NiRu2Ge2 (P4/mbm), at 5 GPa
functional: r²SCAN
volume: 14 Å³ per atom

CaLa3Se4 (Cmmm)
functional: optB88-vdW
volume: 28 Å³ per atom

C14H14N4O4 (P-1, No. 2), at 1 GPa
functional: HSE06+D3
volume: 9 Å³ per atom
experiment: C14H14N4O4 (P-1) at ambient pressure: volume = 9.93 Å³/atom (298 K, diffraction)

YSc4AlN6 (yttrium scandium aluminum nitride) (P3m1, No. 156)
functional: TPSSh
volume: 11 Å³ per atom

intermetallic NaCa2Ga4 (Immm, No. 71), -1.5% biaxial strain parallel to (100)
functional: MACE-MPA-0 (machine-learned potential)
remark: doubtful: it relaxed to a cell whose proportions differ from the given one's by over 8%
volume: 23 Å³ per atom

dibarium trisilicate (P21, No. 4)
functional: PET-OMAD-S (machine-learned potential)
volume: 16 Å³ per atom
experiment: volume = 15.67 Å³/atom (diffraction)

intermetallic Ba2PbBi2 (Cmc21, No. 36)
functional: HSE
volume: 41 Å³ per atom

ScSiSe3 (Cmc21, No. 36)
functional: rev-vdW-DF2
volume: 23 Å³ per atom